First-principles data

At the WC level, Mn₂FeGaN [P4/mmm] shows a net spin moment of 1.49 μB per atom.
At the evGW@r²SCAN level, Na₂HgGeS₄ [I-42m] shows a calculated band-gap energy of 3.14 eV.
At the MACE-MPA-0 (machine-learned potential) level, MnRh [Pm-3m] shows an E_f of -0.23 eV atom⁻¹.
At the LDA level, C₄H₈N₁₀O₈ [P-1] (3 GPa) (remark: doubtful) shows a conduction-band effective mass of 4.07 m_0.
At the v2-sregTM level, FeAu₂Ga [Fm-3m] (remark: not the ground state) shows a net spin moment of 0.75 μB per atom.
At the PBEsol+DMFT level, Ti₃VC₃N [R3m] shows a largest local d moment surviving at long times in the paramagnet of 0.133 μB, a largest equal-time local magnetic moment of any d shell of 1.731 μB and a quasiparticle mass renormalisation of 1.130.
At the PBEsol+DMFT level, MoNbAs₃ [C2/m] shows a largest local d moment surviving at long times in the paramagnet of 0.135 μB, a largest equal-time local magnetic moment of any d shell of 1.767 μB and a quasiparticle mass renormalisation of 1.115.
According to PBEsol, SrCo₂Ga₂ [Fddd] has a cell volume per atom of 17.7 A^3/atom.
At the PBEsol level, FeCo₂Si [P4/mmm] (at the lattice parameters of FeCo₂Ga) shows a density of states N(E) averaged over approximately EF ± 0.2 eV of 0.744 states/eV per atom, a mean Fermi speed of 2.682 10⁵ m/s, an electron spin polarization in an energy window around EF of -49.54 %, a maximum local spin moment of 2.719 μB, a MAE per atom (> 0 for easy axis) of -0.044 meV atom⁻¹ and a volumetric magnetocrystalline anisotropy Kmc (positive for easy axis, negative for easy plane) of -0.632 MJ/m³. When unstrained FeCo2Si (L2_1 full Heusler, Fm-3m) is measured, the ordered moment is 2.6 μB (for Fe, 300 K, XMCD at L2).
According to PBEsol, KTlO [C2/m] ([100] axis strained by +1.6%, remaining dimensions unchanged) has a directionally averaged hole effective mass (harmonic mean) of 1.540 m_0.
At the r2SCAN level, Mn₄Co₅ [I4/mmm] (+1.2% [100] uniaxial strain) shows a unit-cell parameter c of 2.865 Å, a calculated density of 7.777 g/cm^3, a mean NN distance of 2.437 Å, a minimum first-shell distance around Co of 2.426 Å, a distance from cobalt to the furthest atom in its first coordination sphere of 2.566 Å and a strain averaged over the two transverse directions of -0.403 %.
According to PET-OMAD-S (machine-learned potential), In5AlB2N8 [P3m1] (at 3 GPa) has a cell volume per atom of 12.2 A^3/atom.
At the vdW-DF-C09 level, CsTaCl₆ [C2/m] (remark: doubtful: it relaxed to a cell whose proportions differ from the given one's by over 8%) shows a calculated band-gap energy of 2.30 eV.
According to PBEsol, Sc₂RuAlO₆ [R-3] has an E_f of -2.70 eV atom⁻¹.
At the rVV10 level, C₁₀H₆As₄S₄ [Fmmm] shows a calculated minimum direct energy gap of 0.183 eV.
According to AM05, TaRh₂Al₅ [I4/mmm] (remark: doubtful: it includes the strain energy of another functional's geometry) has an E_f of -0.65 eV atom⁻¹.
At the r2SCAN level, theta-Al₂O₃ (strained +3.38% in shear between [100] and [010]) shows a directionally averaged hole effective mass (harmonic mean) of 4.111 m_0, an energy relative to the unstrained structure of 4.482 meV atom⁻¹ and a shear stress of 4.524 GPa.
According to PBE0-1/3, SO₂ [I4₁/amd] (remark: doubtful: it includes the strain energy of another functional's geometry) has an energy per atom referenced to the Aea2 structure of 1501 meV atom⁻¹.
At the HSE06 level, Zr₁₀CrW [P-1] (+1.6% (001) biaxial strain, out-of-plane dimension fixed) shows a calculated band-gap energy of 0.00 eV.
According to TM, CrAu₃ [Pm-3m] (biaxial ε∥ = -1%, (001) plane) has a net spin moment of 1.12 μB per atom.
According to SOGGA, La₃AsS₃ [P2₁/m] has an E_f of -1.91 eV atom⁻¹.
At the HSE06 level, NaLi₂CrO₄ [I-42m] (2.5 GPa) shows a maximum local spin moment of 0.982 μB.
At the PBEsol level, TaVAl6 [Cmmm] shows a cell volume per atom of 15.1 A^3/atom.
According to r2SCAN, BaSrCaFeO6 [F-43m] has a density of states N(E) averaged over approximately EF ± 0.2 eV of 0.366 states/eV per atom, an electron spin polarization in an energy window around EF of -99.90 % and a maximum local spin moment of 2.396 μB.
According to CHGNet 0.3.0 (machine-learned potential), UIr [P21/c] (+4.5% uniaxial strain along [010], other dimensions held) has an energy relative to the unstrained structure of 12.93 meV atom⁻¹ and a uniaxial stress (tension positive) of 4.163 GPa.
At the SevenNet-0 (machine-learned potential) level, La₂NP [P4/nmm] shows a lowest optical phonon frequency at Γ (imaginary shown as negative) of 18.24 1/cm.
According to vdW-DF-cx, MgZn₂Cl₆ [C2/m] (biaxial ε∥ = -0.75%, (001) plane) has a conduction-band effective mass of 0.45 m_0.
At the BEEF-vdW level, InGa3B4Se8 [P3m1] (remark: doubtful: it includes the strain energy of another functional's geometry) shows an E_f of -0.09 eV atom⁻¹.
According to LDA, CrPt₃ [I4/mmm] (ferromagnetic alignment) has a net spin moment of 0.44 μB per atom. Experiment gives Cr0.25Pt0.75 (Pm-3m) a saturation moment per atom of 0.63 μB (spontaneous magnetization).
According to PET-OMat-S (machine-learned potential), Ti₅In₄Ga [P4/mmm] has an elastic tensor component C44 of 76.28 GPa, a Poisson's ratio (Voigt–Reuss–Hill average) of 0.268, a vL (polycrystal) of 4.894 km s⁻¹, a S-wave velocity of the polycrystalline material of 2.756 km s⁻¹ and an elastic-constant Debye temperature TD of 344.8 K.
At the r²SCAN+D3(BJ) level, Pd₂GeSe₆ [C2/m] shows a density of states N(E) averaged over approximately EF ± 0.2 eV of 0.225 states/eV per atom.
According to r2SCAN, Y₄Si₅Ge [C2/m] (-0.5% [001] uniaxial strain) has a distance from silicon to the furthest atom in its first coordination sphere of 3.011 Å and a strain averaged over the two transverse directions of 0.094 %.